First-principles data

WSiC2 (P3m1); r²SCAN; volume: 11 Å³ per atom
VNb2WO8 (Pm), under uniaxial strain of +3% in the [100] direction; PET-OMat-S (machine-learned potential) (remark: doubtful: it relaxed to a cell whose proportions differ from the given one's by over 8%); volume: 12 Å³ per atom
ordered Ge0.125Sn0.875 (P-43m); PET-OMAD-S (machine-learned potential); volume: 33 Å³ per atom
SnPbO3 (Pm-3m), at a pressure of 10 GPa; PBEsol; volume: 13 Å³ per atom [experimental value: SnPbO3 (Fd-3m) at ambient pressure: volume 15.39 Å³/atom (diffraction)]
1T-SnSe2; r2SCAN+D3(BJ); volume: 26 Å³ per atom [experimental value: volume 25.74 Å³/atom (diffraction)]
rutile NbO2; r²SCAN; volume: 12 Å³ per atom [experimental value: NbO2 (I41/a): volume 11.69 Å³/atom (diffraction)]
body-centered cubic Mo, at a pressure of 10 GPa; PBE+rVV10L; volume: 15 Å³ per atom [experimental value: Mo (Im-3m) at ambient pressure: volume 15.58 Å³/atom (diffraction)]
α-Ti; r²SCAN; volume: 17 Å³ per atom [experimental value: volume 17.66 Å³/atom (diffraction)]